ZrMoN2 [P-3m1, #164] by SevenNet-l3i5 (machine-learned potential) -> shear modulus (VRH average) 87.46 GPa, Hill-averaged Young's modulus 241.3 GPa, stiffness matrix element C11 411.2 GPa, stiffness matrix element C12 239.7 GPa, stiffness matrix element C13 320.6 GPa, stiffness matrix element C33 496.6 GPa
Ca3Mg3N4 [P2/m, #10] by PET-OMat-S (machine-learned potential) -> shear modulus (VRH average) 40.95 GPa, Hill-averaged Young's modulus 103.7 GPa, ν_VRH 0.266, longitudinal sound velocity vl (polycrystalline) 7.086 km/s, vt (polycrystal) 4.002 km/s, ΘD (elastic) 524.0 K
InGaAsSb [Pmm2] by MACE-MPA-0 (machine-learned potential) -> shear modulus (VRH average) 21.85 GPa, Hill-averaged Young's modulus 56.79 GPa
PdCo3GeSi3 [Pm, #6] by SevenNet-l3i5 (machine-learned potential) -> shear modulus (VRH average) 47.36 GPa, Hill-averaged Young's modulus 129.2 GPa
Na2LiClBr2 [P3m1] by PET-MAD-S 1.6 (machine-learned potential) -> shear modulus (VRH average) 12.38 GPa, Hill-averaged Young's modulus 31.95 GPa, stiffness matrix element C11 37.98 GPa, stiffness matrix element C12 19.54 GPa, stiffness matrix element C13 17.50 GPa, stiffness matrix element C33 44.26 GPa
Ca4AsBiO [I4mm, #107] by MACE-MPA-0 (machine-learned potential) -> shear modulus (VRH average) 31.51 GPa, Hill-averaged Young's modulus 76.57 GPa, stiffness matrix element C11 89.71 GPa, stiffness matrix element C12 28.29 GPa, stiffness matrix element C13 21.39 GPa, stiffness matrix element C33 82.59 GPa
In3ScN4 [Pm, #6], on the lattice of In3AlN4 by GFN1-xTB (tight binding) -> shear modulus (VRH average) 27.50 GPa, Hill-averaged Young's modulus 61.49 GPa, ν_VRH 0.118, longitudinal sound velocity vl (polycrystalline) 3.320 km/s, vt (polycrystal) 2.185 km/s, ΘD (elastic) 282.4 K
Sn3S2Se [P-3m1, #164], on the lattice of Pb3S2Se by MACE-MPA-0 (machine-learned potential) -> shear modulus (VRH average) 20.15 GPa, Hill-averaged Young's modulus 50.89 GPa, stiffness matrix element C11 60.34 GPa, stiffness matrix element C12 20.36 GPa, stiffness matrix element C13 25.98 GPa, stiffness matrix element C33 56.50 GPa
Pb2Si3 [C2/m, #12] by PET-OMat-S (machine-learned potential) -> shear modulus (VRH average) 24.60 GPa, Hill-averaged Young's modulus 63.30 GPa, ν_VRH 0.286, longitudinal sound velocity vl (polycrystalline) 3.709 km/s, vt (polycrystal) 2.029 km/s, ΘD (elastic) 222.6 K
HgMg2SeTe2 [I-4m2, #119], on the lattice of HgCd2SeTe2 by WC -> shear modulus (VRH average) 11.98 GPa, Hill-averaged Young's modulus 32.79 GPa, stiffness matrix element C11 64.59 GPa, stiffness matrix element C12 25.19 GPa, stiffness matrix element C13 36.21 GPa
Al6N5P [P3m1, #156] by PET-OMat-S (machine-learned potential) -> shear modulus (VRH average) 90.36 GPa, Hill-averaged Young's modulus 226.6 GPa, stiffness matrix element C11 263.8 GPa, stiffness matrix element C12 81.79 GPa, stiffness matrix element C13 96.10 GPa, stiffness matrix element C33 311.4 GPa
AgScSTe [P1, #1] by PET-OMat-S (machine-learned potential) -> shear modulus (VRH average) 8.09 GPa, Hill-averaged Young's modulus 22.69 GPa, ν_VRH 0.403, longitudinal sound velocity vl (polycrystalline) 3.330 km/s, vt (polycrystal) 1.342 km/s, ΘD (elastic) 147.5 K
NaScPd6O8 [Pm-3, #200] by GGA-PBE (remark: doubtful) -> shear modulus (VRH average) 47.81 GPa, Hill-averaged Young's modulus 130.6 GPa, stiffness matrix element C11 263.4 GPa, stiffness matrix element C12 111.4 GPa, stiffness matrix element C44 34.73 GPa, ν_VRH 0.366
β-gallia by GFN1-xTB (tight binding) -> shear modulus (VRH average) 29.38 GPa, Hill-averaged Young's modulus 81.42 GPa [expt.: shear modulus 79.9 GPa (single crystal, resonant ultrasound spectroscopy), Young's modulus 228 GPa (β, Voigt average from measured single-crystal stiffnesses)]
Na3LiBr4 [P-43m] by GGA-PBEsol -> shear modulus (VRH average) 2.59 GPa, Hill-averaged Young's modulus 7.37 GPa, stiffness matrix element C11 17.29 GPa, stiffness matrix element C12 14.73 GPa, stiffness matrix element C44 4.15 GPa
AlLuTa2O8 [P2, #3] by MACE-MPA-0 (machine-learned potential) -> shear modulus (VRH average) 63.52 GPa, Hill-averaged Young's modulus 170.7 GPa, ν_VRH 0.344, longitudinal sound velocity vl (polycrystalline) 5.670 km/s, vt (polycrystal) 2.768 km/s, ΘD (elastic) 409.6 K